First-principles data

SnSi5Ge5C (Pm) by PBEsol => E_form 0.22 eV atom⁻¹
orthorhombic RhIrO₄ (Cmmm) by revPBE (remark: doubtful: it includes the strain energy of another functional's geometry) => E_form -0.66 eV atom⁻¹
rhombohedral ordered In₀.₅Ga₀.₅Se (R3m) by r2SCAN+SOC (remark: doubtful: it includes the strain energy of another functional's geometry) => E_form -0.65 eV atom⁻¹
triclinic Ga₂ScAlO₆ (P1) by PBE (remark: doubtful: it includes the strain energy of another functional's geometry) => E_form -2.50 eV atom⁻¹
orthorhombic IrRu₃Rh₆Ni₂Al₁₂ (Fmm2) by PBE => E_form -0.91 eV atom⁻¹
orthorhombic SrTe₂O₆ (Cmcm) by r2SCAN+D4 (remark: doubtful: it includes the strain energy of another functional's geometry) => E_form -1.67 eV atom⁻¹
monoclinic ZrSiC₂ (Cm) by r2SCAN+rVV10 => E_form -0.17 eV atom⁻¹
orthorhombic ordered W₀.₅Mo₀.₅Se₂ (Pmmn) by PBE (remark: doubtful: it includes the strain energy of another functional's geometry) => E_form -0.58 eV atom⁻¹
monoclinic In₂Hf₂O₇ (C2/m) by MACE-MPA-0+D3(BJ) (machine-learned potential) => E_form -2.70 eV atom⁻¹
rhombohedral Ni₃S₂ by PBE => E_form -0.38 eV atom⁻¹ [experiment: formation enthalpy = -48.5 kcal/mol (heazlewoodite)]
Si3CGe2 (I-4m2) by LDA => E_form 0.29 eV atom⁻¹
cubic IrPt₃ (Pm3̄m) by PET-OMAD-S (machine-learned potential) => E_form 0.06 eV atom⁻¹
hexagonal ordered Hf₀.₅Zr₁.₅NbN₃ (P6̄m2) by PBEsol => E_form -1.67 eV atom⁻¹
rhombohedral ordered Sn₀.₅Ge₀.₅S₀.₅Se₀.₅ (R3m) by r2SCAN+rVV10 (remark: doubtful: it includes the strain energy of another functional's geometry) => E_form -0.33 eV atom⁻¹
orthorhombic IrPtGeSi (Pmn2₁) by MACE-MPA-0 (machine-learned potential) => E_form -0.56 eV atom⁻¹
tetragonal CoCuAl₂ (P4/mmm) by vdW-DF-cx (remark: doubtful: it includes the strain energy of another functional's geometry) => E_form -0.42 eV atom⁻¹
orthorhombic PdPt₂Au₂Ag (Amm2) by PBEsol => E_form 0.00 eV atom⁻¹
orthorhombic TiWTa₄Al₁₈ (Cmmm) by PBE => E_form -0.30 eV atom⁻¹
monoclinic MoSTe (Cm) by PET-MAD-S 1.6+D3(BJ) (machine-learned potential) => E_form -0.65 eV atom⁻¹
tetragonal BaPb₃Ti₄O₁₂ (I4mm) by PBE => E_form -2.53 eV atom⁻¹
tetragonal ordered Hf₀.₅Ti₀.₅GeO₄ (I4̄) by r2SCAN (remark: doubtful: it includes the strain energy of another functional's geometry) => E_form -2.67 eV atom⁻¹
tetragonal LiGaO₂ (P4/mmm) by PBE => E_form -1.79 eV atom⁻¹
monoclinic In₂Al₃GaAs₆ (C2) by PET-MAD-S 1.6 (machine-learned potential) => E_form -0.49 eV atom⁻¹
rhombohedral La₄Hf₃O₁₂ (R3̄) by r2SCAN (remark: doubtful: it includes the strain energy of another functional's geometry) => E_form -3.89 eV atom⁻¹
trigonal Cu₆In₃Al₂GaO₁₂ (P3̄1m) by BLYP => E_form -1.46 eV atom⁻¹
tetragonal Li₄BaP₂ (I4₁/amd) by AM05 (remark: doubtful: it includes the strain energy of another functional's geometry) => E_form -0.65 eV atom⁻¹
orthorhombic ordered Cd₀.₅Hg₀.₅SbS₂Cl (Pmn2₁) by PBE => E_form -0.46 eV atom⁻¹
trigonal Ni₂In₃ (P3̄m1) by PBE => E_form -0.17 eV atom⁻¹ [experiment: formation enthalpy = -103.6 kJ/mol (298.15 K, experimental value quoted from Schmid)]
delafossite AgAlO₂ (R3̄m) by PBEsol => E_form -2.06 eV atom⁻¹
orthorhombic CoMg₂Zn₂O₅ (Imm2) by LDA (remark: doubtful: it includes the strain energy of another functional's geometry) => E_form -1.96 eV atom⁻¹
orthorhombic Ti₂NbMoSi₈ (C222) by PET-OMat-S (machine-learned potential) => E_form -0.54 eV atom⁻¹
γ-TeO2 (P212121) by MACE-MPA-0 (machine-learned potential) => E_form -1.22 eV atom⁻¹ [experiment: TeO2 (P41212): formation enthalpy = -77.1 kcal/mol (298 K)]